## LaAgMo2O8 in I-4, +3% biaxial strain in the (001) plane
PBEsol results
energy relative to the unstrained structure: 9.333 meV per atom
⟨σ∥⟩ (tension positive): 3.421 GPa

## Ti2MoNi in P4/mmm
WC results
density of states within about 0.2 eV of the Fermi energy: 0.936 states/eV per atom

## CoCuAl2 in No. 67
MS0 results
density of states within about 0.2 eV of the Fermi energy: 0.103 states/eV per atom

## WMoPt2 in No. 123
LDA results
lowest ω_opt(Γ) (< 0 if imaginary): 95.69 cm-1

## Hf2WCu in No. 123
PBEsol results
bulk modulus B0: 155 GPa

## IrCuAl2 in No. 67
LDA results
remark: doubtful: it includes the strain energy of another functional's geometry
enthalpy of formation: -0.67 eV per atom

## AlSb
PET-OMat-S (machine-learned potential) results
enthalpy of formation: -0.15 eV per atom
experiment: formation enthalpy -50.2 kJ/mol (zincblende, 300 K)

## InPO4 in No. 63, constrained to the BiPO4 lattice
r²SCAN+D3(BJ) results
remark: without LO-TO splitting
ω_max(Γ): 1001 cm-1

## B2NP in No. 122, P = 1.5 GPa
M08-SO results
theoretical minimum direct energy gap: 5.847 eV

## CsH in P63/mmc
LDA results
mean atomic volume: 27.8 A^3/atom
experiment: CsH (Fm-3m): volume 32.40 Å³/atom (diffraction)

## ZrTi3N2 in Imma
MACE-MPA-0 (machine-learned potential) results
remark: without LO-TO splitting
ω_max(Γ): 593 cm-1

## Ti2HfBi in No. 123, constrained to the Ti2TaBi lattice
LAK results
density of states within about 0.2 eV of the Fermi energy: 0.975 states/eV per atom
avg. Fermi velocity vF: 2.718 10⁵ m/s

## Al2GaSbAs2 in No. 1
PBEsol results
me*: 0.08 m_e

## Mo3Si4Ge2 in No. 5
PBEsol results
transverse sound velocity vt of the polycrystalline aggregate: 4.424 km s⁻¹
Debye temperature from elastic constants: 608.1 K

## BeO in F-43m
LDA results
mean atomic volume: 6.8 A^3/atom
experiment: BeO (P63mc): volume 6.90 Å³/atom (diffraction)

## MnFeGa2 in No. 225
r2SCAN results
remark: without LO-TO splitting
ω_max(Γ): 227 cm-1

## Ti3MoCN3 in No. 25
SevenNet-l3i5 (machine-learned potential) results
mean atomic volume: 10.0 A^3/atom

## Nb2WVC4 in No. 8
r2SCAN results
average nearest-neighbor distance at the 6-coordinate V site: 2.184 angstrom

## Pb5SSe3Te in No. 160
PBEsol results
enthalpy of formation: -0.50 eV per atom

## TiSb2O6F2 in No. 147
LDA results
mean atomic volume: 14.4 A^3/atom

## CsSnH in No. 40
BLYP results
me*: 0.16 m_e

## InMnVBr6 in No. 149
LDA+U results
density of states within about 0.2 eV of the Fermi energy: 0.417 states/eV per atom
spin polarization P close to the Fermi level: 93.55 %
maximum atom-resolved spin moment: 4.489 μB

## LuSbS in No. 139
mBEEF results
enthalpy of formation: -1.32 eV per atom

## HfNb2TiC4 in P2/m
r²SCAN+SOC results
mean atomic volume: 11.3 A^3/atom

## KRbAl2Se4 in No. 6, constrained to the KRbAl2S4 lattice
PBEsol results
remark: without LO-TO splitting
ω_max(Γ): 474 cm-1

## Rb2Cu2HfS4 in No. 21, under uniaxial strain of +1.5% in the [001] direction
HSE06 results
remark: doubtful: the k-points may have missed a band edge, or a crossing of bands
theoretical energy gap: 3.27 eV

## Pt2Pd3 in No. 139, biaxially strained by +1.5% in the (110) plane
rev-vdW-DF2 results
density of states within about 0.2 eV of the Fermi energy: 1.935 states/eV per atom

## β-BaZrF6, biaxially strained by +1.5% in the (001) plane
evGW@r²SCAN results
theoretical minimum direct energy gap: 12.06 eV

## CdHg2SSe2 in No. 36
r²SCANh results
theoretical minimum direct energy gap: 0.631 eV

## Ni2GaSi in P63/mmc
HSE06 results
theoretical energy gap: 0.00 eV

## Ca2Mg2PAsI2 in No. 10
N12 results
reciprocal of the direction-averaged inverse hole effective mass: 0.331 m_e

## Zr2Si2TeSe in No. 99, biaxially strained by +2% in the (110) plane
r2SCAN results
lowest ω_opt(Γ) (< 0 if imaginary): 77.70 cm-1